Relaxed structures from a DFT study of interstitial Ar in BeO (P63mc)

They can include metastable forms and reference structures, such as a clean host or a free molecule. Learned potentials proposed many of the starting structures, and made any amorphous part.

A periodic cell (ArBe52O52, charge +3, net moment 1 μB), relaxed in DD-RSH-CAM with forces of up to 0.35 eV/Å left:
105
Lattice="6.7271 6.991 0 -2.6908 9.3213 0 4.0363 2.3303 8.741" pbc="T T T"
Ar 5.504 6.291 1.392
O 4.023 3.84 1.609
O 1.396 3.924 1.645
O -0.007 6.237 1.627
O 2.657 6.24 1.605
O -1.263 8.539 1.635
O 1.408 8.564 1.635
O 4.074 8.6 1.643
O 6.781 8.617 1.634
O 0.015 10.851 1.632
O 2.705 10.909 1.637
O 5.415 10.883 1.628
O 4.08 13.207 1.641
Be 3.556 5.163 2.133
Be 2.667 3.016 2.162
Be 1.266 5.474 2.16
Be 0.105 7.79 2.154
Be 2.725 7.805 2.166
Be -1.303 10.099 2.177
Be 1.376 10.109 2.162
Be 4.029 10.171 2.158
Be 6.789 10.175 2.155
Be 2.714 12.432 2.165
Be 5.413 12.391 2.162
Be 5.434 8.258 2.317
Be 4.478 14.549 2.321
O 4.621 5.738 3.533
O 2.66 3.019 3.844
O 3.523 5.162 3.792
O 1.259 5.463 3.821
O 0.054 7.775 3.81
O 2.727 7.754 3.823
O 8.099 7.762 3.843
O 5.465 7.878 3.838
O 1.369 10.106 3.835
O 4.058 10.107 3.809
O 6.743 10.137 3.804
O 5.365 12.439 3.817
O 2.685 12.451 3.82
O 4.173 14.768 3.845
Be 1.374 8.566 4.344
Be 2.736 10.863 4.343
Be 1.311 3.902 4.363
Be 4.044 8.582 4.4
Be 6.805 8.639 4.38
Be 0.005 10.824 4.358
Be 5.392 10.895 4.362
Be 4.053 13.184 4.403
Be 6.674 13.217 4.369
Be 5.502 15.546 4.383
Be 4.006 3.582 4.457
Be 2.41 6.34 4.478
Be 5.738 6.421 4.485
O 4.069 3.895 5.987
O 2.693 6.238 6.018
O 5.435 6.25 6.002
O 1.384 8.537 5.976
O 4.058 8.563 6.012
O 6.744 8.576 5.994
O 2.74 10.893 5.974
O 5.408 10.894 6
O 8.078 10.918 5.982
O 4.051 13.212 6.015
O 6.733 13.227 6.008
O 5.41 15.534 5.998
O 9.442 8.552 6.112
Be 2.691 3.233 6.489
Be 4.065 5.47 6.532
Be 8.009 7.731 6.486
Be 1.476 10.052 6.468
Be 4.084 10.122 6.541
Be 6.742 10.134 6.538
Be 6.76 14.764 6.54
Be 2.722 7.788 6.56
Be 5.393 7.814 6.56
Be 2.732 12.429 6.555
Be 5.405 12.439 6.553
Be 8.061 12.455 6.565
Be 4.074 14.743 6.563
Be 9.455 8.557 7.88
O 8.072 7.766 8.112
O 9.443 10.159 8.092
O 8.142 17.079 8.088
O 6.747 5.44 8.186
O 4.072 5.464 8.167
O 2.719 7.782 8.187
O 5.402 7.788 8.182
O 4.077 10.116 8.184
O 6.765 10.12 8.183
O 2.709 12.434 8.19
O 5.407 12.444 8.194
O 8.092 12.453 8.193
O 6.758 14.78 8.185
Be 4.074 3.921 8.681
Be 5.412 6.236 8.704
Be 4.055 8.567 8.708
Be 6.732 8.577 8.661
Be 2.742 10.882 8.684
Be 5.418 10.898 8.713
Be 8.096 10.91 8.69
Be 4.063 13.203 8.715
Be 6.745 13.224 8.717
Be 9.445 13.223 8.708
Be 5.403 15.524 8.661
Be 8.108 15.541 8.685

A periodic cell (ArBe52O52, charge +2), relaxed in DD-RSH-CAM with forces of up to 0.55 eV/Å left:
105
Lattice="6.7271 6.991 0 -2.6908 9.3213 0 4.0363 2.3303 8.741" pbc="T T T"
Ar 5.557 6.31 1.37
O 1.381 3.918 1.637
O 4.015 3.863 1.626
O 0.002 6.233 1.624
O 2.667 6.223 1.621
O -1.247 8.541 1.634
O 1.417 8.559 1.637
O 4.077 8.597 1.644
O 6.783 8.624 1.632
O 0.022 10.862 1.634
O 2.705 10.916 1.642
O 5.411 10.883 1.626
O 4.084 13.211 1.642
Be 2.672 3.047 2.171
Be 1.291 5.464 2.17
Be 0.115 7.785 2.16
Be 2.738 7.778 2.183
Be -1.295 10.108 2.179
Be 1.38 10.109 2.167
Be 4.026 10.17 2.162
Be 6.788 10.176 2.158
Be 5.416 12.392 2.164
Be 2.696 12.455 2.178
Be 3.669 5.232 2.253
Be 5.435 8.251 2.323
Be 4.478 14.556 2.325
O 4.6 5.758 3.393
O 2.639 3 3.847
O 1.227 5.456 3.824
O 2.73 7.746 3.829
O 0.061 7.778 3.812
O 8.106 7.761 3.839
O 5.486 7.911 3.84
O 1.371 10.1 3.834
O 4.049 10.113 3.809
O 6.738 10.138 3.807
O 5.356 12.437 3.815
O 2.676 12.456 3.823
O 4.21 14.767 3.842
O 3.49 5.129 3.913
Be 1.389 8.547 4.345
Be 2.724 10.883 4.342
Be 3.976 3.69 4.424
Be 1.31 3.901 4.352
Be 2.481 6.261 4.442
Be 5.647 6.367 4.367
Be 4.052 8.568 4.387
Be 6.804 8.63 4.38
Be 0.011 10.828 4.355
Be 5.387 10.894 4.358
Be 4.04 13.2 4.392
Be 6.675 13.219 4.368
Be 5.495 15.546 4.383
O 4.066 3.88 6.007
O 2.676 6.237 6.033
O 5.414 6.24 5.951
O 1.379 8.533 5.981
O 4.055 8.558 6.007
O 6.748 8.576 5.999
O 2.742 10.888 5.977
O 5.408 10.891 6.001
O 8.074 10.915 5.984
O 4.047 13.213 6.014
O 6.723 13.228 6.015
O 5.409 15.536 6.003
O 9.442 8.548 6.117
Be 2.692 3.23 6.486
Be 4.056 5.463 6.511
Be 8.009 7.73 6.493
Be 5.393 7.795 6.535
Be 1.475 10.049 6.464
Be 4.083 10.113 6.537
Be 6.743 10.128 6.542
Be 2.722 12.43 6.545
Be 4.056 14.753 6.539
Be 6.752 14.765 6.544
Be 2.717 7.778 6.553
Be 5.397 12.44 6.551
Be 8.058 12.458 6.561
Be 9.455 8.557 7.884
O 8.076 7.768 8.12
O 9.44 10.162 8.092
O 8.148 17.077 8.084
O 6.744 5.444 8.178
O 4.069 5.464 8.163
O 2.716 7.782 8.191
O 5.406 7.782 8.174
O 4.082 10.113 8.184
O 6.764 10.116 8.19
O 2.712 12.431 8.191
O 5.406 12.445 8.196
O 8.085 12.45 8.198
O 6.752 14.783 8.193
Be 4.077 3.924 8.678
Be 5.41 6.235 8.706
Be 4.06 8.56 8.707
Be 6.739 8.565 8.69
Be 2.749 10.881 8.687
Be 5.422 10.895 8.72
Be 8.094 10.907 8.698
Be 4.062 13.209 8.718
Be 6.742 13.229 8.726
Be 9.443 13.222 8.704
Be 5.395 15.535 8.692
Be 8.105 15.542 8.693

A periodic cell (ArBe52O52, charge +1, net moment 1 μB), relaxed in DD-RSH-CAM with forces of up to 0.22 eV/Å left:
105
Lattice="6.7271 6.991 0 -2.6908 9.3213 0 4.0363 2.3303 8.741" pbc="T T T"
Ar 5.59 6.338 1.275
O 1.375 3.914 1.639
O 4 3.859 1.637
O -0.006 6.236 1.617
O 2.664 6.214 1.634
O -1.25 8.536 1.636
O 1.415 8.555 1.637
O 4.078 8.599 1.644
O 6.781 8.626 1.636
O 0.02 10.848 1.623
O 2.701 10.915 1.642
O 5.407 10.887 1.628
O 4.078 13.215 1.641
Be 2.678 3.04 2.182
Be 1.292 5.471 2.178
Be 0.109 7.78 2.167
Be 2.743 7.753 2.192
Be -1.297 10.104 2.185
Be 1.379 10.103 2.172
Be 4.025 10.172 2.168
Be 6.786 10.177 2.167
Be 5.411 12.399 2.168
Be 2.675 12.472 2.191
Be 5.43 8.231 2.335
Be 4.449 14.562 2.34
Be 3.669 5.23 2.427
O 4.782 5.839 3.221
O 2.626 2.927 3.832
O 1.156 5.484 3.807
O 2.735 7.749 3.833
O 8.099 7.745 3.845
O 0.065 7.787 3.815
O 1.377 10.083 3.837
O 4.049 10.12 3.811
O 6.749 10.152 3.809
O 2.673 12.449 3.83
O 5.341 12.433 3.817
O 3.323 5.037 3.95
O 5.494 7.963 3.861
O 4.26 14.745 3.869
Be 1.348 3.929 4.329
Be 5.632 6.359 4.322
Be 1.4 8.531 4.341
Be 2.722 10.889 4.337
Be 3.951 3.737 4.404
Be 2.505 6.217 4.425
Be 4.056 8.569 4.386
Be 6.811 8.646 4.384
Be 0.011 10.803 4.352
Be 5.396 10.898 4.356
Be 4.032 13.2 4.391
Be 6.656 13.229 4.366
Be 5.502 15.541 4.392
O 5.422 6.244 5.947
O 4.074 3.874 6.013
O 2.671 6.246 6.045
O 1.379 8.531 5.98
O 4.058 8.561 6.014
O 6.757 8.583 6.005
O 2.746 10.884 5.975
O 5.41 10.893 6.006
O 8.079 10.925 5.976
O 4.045 13.21 6.022
O 6.714 13.233 6.022
O 5.415 15.538 6.013
O 9.444 8.54 6.122
Be 2.697 3.239 6.466
Be 4.057 5.465 6.482
Be 8.007 7.727 6.497
Be 2.717 7.774 6.548
Be 5.399 7.792 6.531
Be 1.48 10.044 6.454
Be 4.086 10.113 6.535
Be 6.752 10.133 6.54
Be 2.715 12.43 6.541
Be 4.054 14.756 6.536
Be 5.395 12.443 6.554
Be 8.061 12.465 6.554
Be 6.751 14.767 6.553
Be 9.458 8.559 7.866
O 8.074 7.768 8.111
O 1.435 10.076 8.058
O 9.435 10.179 8.063
O 6.741 5.445 8.181
O 4.069 5.467 8.16
O 2.719 7.782 8.19
O 5.407 7.781 8.175
O 4.084 10.113 8.183
O 6.768 10.116 8.193
O 2.708 12.43 8.193
O 5.405 12.442 8.2
O 8.083 12.456 8.199
O 6.752 14.786 8.203
Be 4.071 3.931 8.672
Be 5.407 6.235 8.714
Be 4.063 8.559 8.711
Be 6.744 8.556 8.719
Be 2.751 10.877 8.686
Be 5.425 10.891 8.726
Be 8.094 10.911 8.695
Be 4.059 13.21 8.719
Be 6.741 13.231 8.732
Be 9.445 13.224 8.705
Be 5.388 15.544 8.724
Be 8.108 15.541 8.695

A periodic cell (ArBe52O52), relaxed in DD-RSH-CAM:
105
Lattice="6.7271 6.991 0 -2.6908 9.3213 0 4.0363 2.3303 8.741" pbc="T T T"
Be 0.017 6.22 0
Be 1.379 8.554 0.012
Be 0.001 10.866 0.004
Be 2.696 10.9 0.013
Be 5.395 10.883 0
Ar 5.433 6.217 0.722
O 1.36 3.89 1.647
O 0.015 6.222 1.643
O 5.391 10.884 1.643
O 4.044 3.925 1.666
O 2.737 6.209 1.659
O -1.359 8.53 1.671
O 1.376 8.549 1.655
O 4.08 8.539 1.663
O 6.708 8.532 1.668
O 0 10.872 1.655
O 2.697 10.897 1.654
O 4.05 13.248 1.663
Be 2.701 3.111 2.179
Be 1.36 5.454 2.176
Be 0.018 7.771 2.174
Be 2.734 7.763 2.187
Be -1.358 10.087 2.187
Be 1.358 10.105 2.177
Be 4.049 10.11 2.179
Be 6.736 10.106 2.172
Be 5.392 12.435 2.183
Be 2.704 12.466 2.181
Be 3.988 5.422 2.447
Be 5.384 7.839 2.451
Be 4.099 14.726 2.454
O 5.389 6.223 2.75
O 2.684 3.072 3.844
O 1.319 5.465 3.821
O 0.053 7.765 3.814
O 2.728 7.77 3.839
O 1.355 10.105 3.837
O 4.031 10.142 3.822
O 6.755 10.139 3.813
O 5.404 12.4 3.837
O 2.704 12.457 3.827
O 8.073 7.759 3.86
O 3.838 5.339 4.022
O 5.379 8.009 4.025
O 4.239 14.637 4.024
Be 1.34 3.924 4.323
Be 5.385 6.23 4.31
Be 1.379 8.52 4.322
Be -0.001 10.862 4.326
Be 2.717 10.915 4.322
Be 4.032 3.851 4.398
Be 2.633 6.219 4.436
Be 4.016 8.621 4.435
Be 6.742 8.631 4.402
Be 5.401 10.877 4.359
Be 4.088 13.152 4.438
Be 6.723 13.207 4.36
Be 5.462 15.5 4.402
O 4.095 3.891 6.005
O 5.402 6.235 6.026
O 1.368 8.497 5.95
O 6.722 8.599 6.008
O 2.755 10.896 5.951
O 5.405 10.881 6.023
O 8.052 10.936 5.953
O 6.723 13.218 6.025
O 5.414 15.505 6.008
O 2.678 6.23 6.073
O 9.433 8.549 6.056
O 4.01 8.576 6.072
O 4.051 13.171 6.073
Be 2.695 3.307 6.41
Be 7.93 7.687 6.425
Be 1.528 10.005 6.388
Be 4.064 5.463 6.541
Be 5.371 7.788 6.541
Be 4.04 14.739 6.541
Be 2.7 7.763 6.579
Be 4.074 10.119 6.567
Be 6.743 10.127 6.55
Be 2.711 12.419 6.562
Be 5.398 12.427 6.577
Be 8.058 12.464 6.567
Be 6.745 14.758 6.55
Be 9.434 8.554 7.652
O 1.527 10.007 7.934
O 7.942 7.694 7.97
O 9.414 10.283 7.953
O 6.728 5.417 8.209
O 4.06 5.456 8.208
O 2.709 7.76 8.222
O 5.381 7.78 8.206
O 4.082 10.116 8.218
O 6.761 10.109 8.204
O 2.682 12.411 8.213
O 5.399 12.435 8.223
O 8.062 12.459 8.216
O 6.743 14.787 8.205
Be 4.031 3.908 8.703
Be 5.394 6.223 8.736
Be 6.734 8.537 8.703
Be 2.719 10.854 8.71
Be 8.094 10.907 8.712
Be 5.367 15.544 8.705
Be 8.111 15.545 8.708

A periodic cell (ArBe52O52, charge -1, net moment 1 μB), relaxed in DD-RSH-CAM with forces of up to 0.20 eV/Å left:
105
Lattice="6.7271 6.991 0 -2.6908 9.3213 0 4.0363 2.3303 8.741" pbc="T T T"
Be -0.004 1.539 0.004
Be 5.368 6.183 0.003
Be -1.367 8.548 0.032
Be 1.353 8.529 0.035
Be 4.064 8.555 0.032
Be 0.002 10.852 0.008
Be 1.355 3.831 0.15
Be -0.043 6.232 0.175
Be 2.725 6.231 0.163
O 1.338 5.464 0.273
O 4.021 3.852 1.637
O 5.403 6.161 1.624
O -1.352 8.55 1.65
O 6.716 8.51 1.645
O 2.677 10.867 1.625
O 5.4 10.878 1.629
O 4.01 13.165 1.634
O 1.37 3.735 1.742
O 1.35 8.522 1.671
O 4.062 8.562 1.655
O 0.014 10.829 1.654
O -0.134 6.281 1.789
O 2.822 6.286 1.762
Be 1.352 5.441 1.955
Be 4.037 10.119 2.139
Be 2.705 3.047 2.227
Be 4.056 5.405 2.201
Be 5.389 7.702 2.182
Be -0.024 7.785 2.249
Be 2.727 7.788 2.235
Be -1.353 10.083 2.186
Be 1.348 10.073 2.188
Be 6.733 10.066 2.18
Be 2.673 12.415 2.176
Be 5.347 12.412 2.236
Be 4.056 14.716 2.16
O 3.982 10.157 3.739
O 1.358 5.447 3.834
O 3.997 5.357 3.788
O 5.387 7.612 3.782
O 8.074 7.744 3.814
O 2.69 7.786 3.842
O 1.335 10.086 3.84
O 6.766 10.134 3.767
O 2.68 12.417 3.832
O 4.108 14.671 3.759
O 2.698 3.062 3.858
O 0.005 7.773 3.874
O 5.381 12.369 3.868
Be 1.37 3.914 4.325
Be 5.395 6.027 4.294
Be 2.701 6.21 4.326
Be 4.051 8.611 4.31
Be 6.714 8.589 4.306
Be 5.383 10.78 4.304
Be 4.026 3.849 4.388
Be 1.347 8.538 4.389
Be -0.019 10.847 4.382
Be 2.663 10.881 4.351
Be 4.052 13.149 4.385
Be 6.746 13.174 4.351
Be 5.364 15.515 4.359
O 5.405 5.519 5.738
Be 5.384 9.138 5.802
O 3.758 8.841 5.911
O 7.002 8.821 5.907
O 3.955 3.762 6.041
O 2.75 6.251 6.009
O 1.289 8.534 6.038
O 2.611 10.94 6.032
O 8.143 10.97 6.033
O 4.13 13.029 6.044
O 6.742 13.182 6.032
O 5.329 15.514 6.014
O 6.727 17.819 6.038
O 5.405 10.758 6.083
Be 4.056 5.304 6.483
Be 2.678 7.817 6.535
Be 8.063 7.779 6.542
Be 8.136 12.483 6.546
Be 4.033 14.59 6.496
Be 6.692 14.748 6.543
Be 2.676 3.06 6.564
Be 1.312 10.087 6.56
Be 3.837 10.202 6.647
Be 6.931 10.199 6.636
Be 2.664 12.433 6.556
Be 5.437 12.368 6.584
Ar 5.366 7.428 6.822
O 4.057 5.415 8.21
O 6.713 5.398 8.208
O 2.715 7.779 8.21
O 8.036 7.753 8.211
O 6.755 10.098 8.249
O 9.406 10.071 8.22
O 2.687 12.417 8.215
O 5.402 12.396 8.222
O 8.097 12.44 8.21
O 6.713 14.746 8.195
O 8.067 17.071 8.211
O 4.017 10.099 8.253
Be 6.734 13.2 8.734
Be 9.452 13.21 8.727
Be 5.354 15.511 8.73
Be 8.066 15.512 8.735

A periodic cell (ArBe52O52, charge -2), relaxed in DD-RSH-CAM with forces of up to 0.23 eV/Å left:
105
Lattice="6.7271 6.991 0 -2.6908 9.3213 0 4.0363 2.3303 8.741" pbc="T T T"
Be -0.002 1.541 0
Be 1.354 8.538 0.049
Be -1.368 8.554 0.044
Be 4.066 8.557 0.039
Be 0.001 10.858 0.011
Be 1.36 3.845 0.128
O 1.34 5.478 0.239
Be -0.045 6.238 0.174
Be 2.727 6.24 0.158
O 4.022 3.848 1.629
O 5.405 6.139 1.597
O 6.72 8.507 1.63
O 4.068 8.561 1.649
O 2.67 10.872 1.611
O 5.404 10.873 1.619
O 4.013 13.155 1.63
O 1.383 3.747 1.716
O -1.355 8.546 1.654
O 1.352 8.526 1.682
O 0.01 10.833 1.652
O -0.126 6.273 1.787
O 2.825 6.285 1.757
Be 1.358 5.447 1.957
Be 4.029 10.12 2.128
Be 2.705 3.047 2.223
Be 4.056 5.399 2.196
Be 5.396 7.679 2.164
Be -1.36 10.081 2.218
Be 1.344 10.075 2.196
Be 6.749 10.066 2.164
Be 2.674 12.412 2.177
Be 4.06 14.704 2.159
Be -0.021 7.78 2.257
Be 2.741 7.791 2.264
Be 5.356 12.396 2.264
O 5.395 7.527 3.718
O 6.817 10.149 3.724
O 3.929 10.176 3.697
O 3.991 5.342 3.779
O 1.365 5.446 3.825
O 8.095 7.718 3.813
O 1.33 10.088 3.84
O 2.675 12.42 3.828
O 4.114 14.651 3.752
O 2.702 3.059 3.852
O 0.009 7.761 3.874
O 2.69 7.777 3.852
O 5.388 12.365 3.87
Be 1.373 3.914 4.315
Be 5.401 6.007 4.272
Be 2.704 6.228 4.318
Be 5.38 10.536 4.348
Be 2.655 10.881 4.343
Be 6.732 13.154 4.343
Be 5.366 15.525 4.348
Be 4.024 3.845 4.382
Be 1.363 8.528 4.381
Be 4.229 8.696 4.369
Be 6.48 8.687 4.374
Be -0.045 10.833 4.372
Be 4.077 13.125 4.376
O 5.402 5.505 5.725
Be 5.37 9.187 5.839
O 3.946 3.764 6.04
O 2.752 6.256 6.009
O 1.276 8.535 6.037
O 7.025 8.838 5.962
O 3.72 8.863 5.972
O 2.606 10.957 6.033
O 8.145 10.984 6.035
O 4.132 13.031 6.047
O 6.744 13.186 6.037
O 5.324 15.514 6.012
O 6.736 17.82 6.036
O 5.406 10.786 6.175
Be 4.051 5.308 6.472
Be 2.67 7.831 6.535
Be 8.063 7.79 6.535
Be 2.663 12.445 6.548
Be 8.137 12.492 6.541
Be 4.035 14.59 6.48
Be 6.685 14.751 6.533
Be 2.667 3.058 6.556
Be 1.316 10.088 6.55
Be 5.437 12.365 6.585
Be 3.828 10.22 6.678
Be 6.933 10.211 6.661
Ar 5.365 7.42 6.776
O 4.059 5.42 8.2
O 6.712 5.403 8.198
O 2.712 7.778 8.216
O 8.037 7.751 8.212
O 9.407 10.071 8.215
O 2.687 12.422 8.212
O 5.398 12.408 8.234
O 8.096 12.444 8.21
O 6.713 14.751 8.191
O 8.074 17.07 8.207
O 4.012 10.112 8.281
O 6.76 10.11 8.274
Be 9.406 8.505 8.73
Be 6.729 13.205 8.731
Be 9.452 13.213 8.726
Be 5.355 15.512 8.723
Be 8.07 15.509 8.736

A periodic cell (ArBe52O52, charge -3, net moment 1 μB), relaxed in DD-RSH-CAM with forces of up to 0.24 eV/Å left:
105
Lattice="6.7271 6.991 0 -2.6908 9.3213 0 4.0363 2.3303 8.741" pbc="T T T"
Be -0.028 6.279 0.011
Be 4.031 8.535 0.044
Be -1.35 8.563 0.007
Be 0.001 10.892 0.033
Be 2.678 10.887 0.038
Be 4.021 13.249 0.021
Be 0.026 1.564 0.077
O 5.426 6.18 1.489
O 2.491 6.304 1.459
O 1.35 13.174 1.532
O 1.368 3.89 1.581
O -0.087 6.29 1.599
O 4.035 8.533 1.627
O -1.369 8.57 1.641
O 1.268 8.621 1.582
O 6.83 8.602 1.634
O 0.01 10.915 1.662
O 2.68 10.898 1.671
O 5.385 10.901 1.67
O 3.993 13.235 1.653
Be 3.915 5.482 1.865
Be 1.233 5.409 2.104
Be -0.03 7.809 2.149
Be 2.657 7.878 2.148
Be 6.706 10.082 2.14
Be 2.689 3.192 2.186
Be 1.322 10.149 2.195
Be 4.08 10.109 2.171
Be -1.378 10.153 2.175
Be 5.345 12.431 2.158
Be 2.654 12.467 2.177
Be 4.002 14.798 2.161
Be 4.83 7.316 2.478
O 0.779 5.155 3.56
Be 3.667 5.852 3.602
O 2.66 8.453 3.596
O -0.009 7.814 3.8
O 6.658 10.016 3.848
O 4.084 10.237 3.845
O 2.634 12.45 3.833
O 5.215 12.509 3.841
O 4.05 14.819 3.841
O 2.624 3.144 3.865
O 8.051 7.783 3.851
O 1.24 10.266 3.854
O 5.376 7.794 3.955
Be 1.223 3.875 4.293
Be 1.328 8.728 4.306
Be 4.007 8.691 4.337
Be 2.685 10.919 4.343
Be 5.385 10.941 4.335
Be 6.589 13.173 4.275
Be 5.399 15.561 4.348
Be 6.698 8.554 4.363
Be -0.077 10.945 4.383
Be 3.941 13.265 4.374
Be 4.025 3.811 4.514
Be 5.527 6.278 4.591
Ar 2.223 6.481 4.572
O 4.361 5.293 4.752
O 9.373 8.539 6.038
O 1.356 8.579 6.005
O 4.016 8.576 6.023
O 6.739 8.608 6.041
O 2.7 10.87 6.008
O 5.375 10.925 6.012
O 8.063 10.924 6.016
O 4 13.239 6.037
O 6.715 13.218 6.01
O 5.427 15.542 6.013
O 4.009 3.678 6.178
O 5.588 6.357 6.206
Be 4.118 5.393 6.434
Be 1.338 10.117 6.536
Be 4.034 10.124 6.537
Be 6.727 10.156 6.532
Be 5.367 12.468 6.547
Be 6.759 14.769 6.526
Be 5.395 7.844 6.59
Be 8.051 7.779 6.551
Be 9.375 10.081 6.609
Be 2.687 12.392 6.62
Be 4.099 14.784 6.612
O 2.737 6.208 6.718
Be 2.707 7.822 6.665
Be 8.052 12.415 6.672
O 6.777 5.426 8.211
O 5.318 7.81 8.187
O 8.04 7.776 8.179
O 4.032 10.144 8.177
O 6.698 10.143 8.158
O 9.381 10.114 8.216
O 2.728 12.407 8.237
O 5.371 12.469 8.195
O 6.756 14.767 8.177
O 8.072 17.118 8.163
O 4.161 5.369 8.262
O 2.671 7.907 8.271
O 7.977 12.389 8.291
Be 2.746 6.198 8.375
Be 5.399 6.201 8.727
Be 6.632 8.602 8.66
Be 9.429 8.582 8.683
Be 5.361 10.922 8.715
Be 5.398 15.522 8.693

A periodic cell (ArBe52O52, charge -4), relaxed in DD-RSH-CAM:
105
Lattice="6.7271 6.991 0 -2.6908 9.3213 0 4.0363 2.3303 8.741" pbc="T T T"
Be -0.033 6.277 0.013
Be -1.353 8.562 0.022
Be 1.316 8.583 0.017
Be -0.003 10.876 0.037
Be 2.682 10.868 0.026
Be 4.027 13.243 0.008
Be 0.007 1.566 0.082
Be 4.026 8.531 0.074
O 1.349 13.075 1.445
O 5.414 6.121 1.534
O 2.502 6.213 1.491
O 1.355 3.872 1.583
O -0.094 6.283 1.597
O 4.08 8.549 1.647
O 1.2 8.637 1.577
O 4.002 13.215 1.632
O -1.391 8.555 1.655
O 6.813 8.578 1.657
O -0.008 10.899 1.659
O 2.686 10.867 1.652
O 5.373 10.901 1.74
Be 3.901 5.312 1.924
Be 2.657 3.143 2.143
Be 1.215 5.389 2.099
Be -0.018 7.816 2.144
Be 6.686 10.071 2.148
Be 2.673 12.425 2.119
Be -1.383 10.137 2.183
Be 1.322 10.104 2.185
Be 4.07 10.101 2.194
Be 5.344 12.421 2.171
Be 4.001 14.773 2.171
Be 2.964 7.627 2.359
Be 4.903 7.349 2.486
O 0.753 5.151 3.553
Be 3.721 5.968 3.568
O 2.646 8.485 3.628
O 2.622 12.485 3.748
O 2.593 3.149 3.817
O -0.013 7.815 3.808
Be 3.965 4.105 3.885
O 8.067 7.789 3.865
O 6.654 10.017 3.868
O 1.233 10.292 3.853
O 4.069 10.259 3.873
O 5.199 12.525 3.853
O 4.052 14.828 3.852
O 5.426 7.817 3.992
Be 1.217 3.876 4.284
Be 1.321 8.75 4.301
Be 4.006 8.701 4.35
Be 2.651 10.969 4.338
Be 5.38 10.951 4.338
Be 6.577 13.181 4.275
Be 6.726 8.566 4.391
Be -0.06 10.985 4.387
Be 3.909 13.277 4.37
Be 5.404 15.568 4.352
Ar 2.213 6.47 4.544
Be 5.543 6.308 4.624
O 4.369 5.324 4.761
O 1.358 8.59 6.005
O 4.02 8.589 6.031
O 9.385 8.567 6.044
O 2.686 10.903 6.009
O 5.375 10.929 6.023
O 8.061 10.93 6.021
O 3.995 13.244 6.034
O 6.715 13.218 6.004
O 5.434 15.549 6.018
O 6.752 8.624 6.064
O 5.602 6.376 6.22
O 4.012 3.769 6.343
Be 4.098 5.348 6.342
Be 1.337 10.141 6.538
Be 4.023 10.144 6.54
Be 5.359 12.47 6.547
Be 6.767 14.77 6.514
Be 2.678 3.125 6.63
Be 2.711 7.832 6.649
Be 8.065 7.795 6.556
Be 5.402 7.854 6.603
Be 6.731 10.164 6.559
Be 2.654 12.434 6.633
Be 4.09 14.781 6.607
O 2.742 6.214 6.694
Be 8.052 12.412 6.659
O 6.755 5.409 8.195
O 5.317 7.814 8.198
O 8.042 7.761 8.176
O 4.02 10.139 8.175
O 6.694 10.133 8.191
O 5.374 12.466 8.188
O 6.767 14.752 8.151
O 8.067 17.116 8.17
O 4.119 5.396 8.343
Be 2.75 6.193 8.309
O 2.673 7.897 8.259
O 9.356 10.087 8.261
O 2.735 12.401 8.269
O 7.986 12.383 8.278
Be 5.393 15.494 8.641
Be 5.376 6.2 8.731
Be 6.639 8.586 8.692
Be 9.413 8.562 8.72

A periodic cell (ArBe52O52, charge +4), relaxed in DD-RSH-CAM with forces of up to 0.16 eV/Å left:
105
Lattice="6.7271 6.991 0 -2.6908 9.3213 0 4.0363 2.3303 8.741" pbc="T T T"
Be 3.727 5.259 1.153
O 2.661 6.255 1.541
Ar 5.57 6.319 1.475
O 1.347 13.159 1.548
O 1.4 3.926 1.628
O 0.017 6.232 1.64
O 1.409 8.571 1.638
O 0.02 10.874 1.645
O 2.707 10.91 1.64
O 5.419 10.878 1.635
O -1.253 8.54 1.655
O 4.074 8.598 1.652
O 6.782 8.623 1.651
O 4.088 13.205 1.65
Be 2.691 3.076 2.155
Be 1.332 5.466 2.155
Be 0.117 7.786 2.159
Be 2.73 7.808 2.164
Be -1.295 10.114 2.182
Be 1.375 10.118 2.163
Be 4.029 10.176 2.163
Be 6.802 10.184 2.156
Be 2.721 12.437 2.161
Be 5.433 12.384 2.164
Be 5.431 8.293 2.34
Be 4.508 14.53 2.343
O 4.393 5.67 3.348
O 2.689 3.048 3.848
O 1.315 5.467 3.816
O 0.053 7.775 3.823
O 2.718 7.766 3.828
O 1.363 10.117 3.845
O 4.064 10.102 3.814
O 6.76 10.142 3.813
O 2.693 12.44 3.823
O 5.373 12.443 3.816
O 8.099 7.767 3.863
O 5.463 7.859 3.853
O 4.144 14.773 3.856
O 3.642 5.212 4.103
Be 1.37 8.585 4.347
Be 0.006 10.832 4.336
Be 1.337 3.913 4.364
Be 4.035 8.581 4.407
Be 6.814 8.658 4.393
Be 2.746 10.851 4.352
Be 5.396 10.896 4.363
Be 4.047 13.172 4.41
Be 6.679 13.21 4.362
Be 5.513 15.544 4.394
Be 4.042 3.505 4.502
Be 2.351 6.412 4.522
Be 5.851 6.487 4.511
O 4.061 3.867 6.024
O 2.676 6.247 6.047
O 5.417 6.241 5.972
O 1.378 8.538 5.98
O 4.046 8.564 6.014
O 6.74 8.569 6.02
O 2.727 10.885 5.986
O 5.401 10.892 5.997
O 8.081 10.919 5.987
O 4.044 13.201 6.018
O 6.734 13.218 5.998
O 5.399 15.536 6.022
O 9.408 8.539 6.176
Be 2.673 3.229 6.523
Be 8.003 7.729 6.482
Be 1.471 10.043 6.492
Be 4.078 10.121 6.548
Be 6.736 10.157 6.526
Be 6.774 14.746 6.528
Be 4.053 5.462 6.556
Be 2.716 7.797 6.583
Be 5.363 7.809 6.551
Be 2.734 12.412 6.581
Be 5.399 12.434 6.552
Be 8.052 12.449 6.581
Be 4.052 14.72 6.553
Be 9.468 8.561 7.904
O 9.429 10.145 8.127
O 8.129 17.071 8.116
O 6.725 5.413 8.168
O 4.064 5.455 8.174
O 2.712 7.783 8.203
O 5.369 7.786 8.163
O 4.07 10.114 8.194
O 6.743 10.157 8.163
O 2.7 12.419 8.211
O 8.094 12.441 8.204
O 5.398 12.451 8.197
O 6.779 14.742 8.164
O 8.045 7.745 8.273
Be 6.586 8.677 8.61
Be 5.416 15.345 8.609
Be 4.07 3.916 8.702
Be 5.392 6.227 8.705
Be 4.032 8.567 8.726
Be 2.74 10.873 8.706
Be 5.396 10.921 8.719
Be 8.092 10.912 8.709
Be 4.045 13.184 8.73
Be 6.755 13.195 8.726
Be 9.44 13.221 8.719
Be 8.11 15.533 8.704
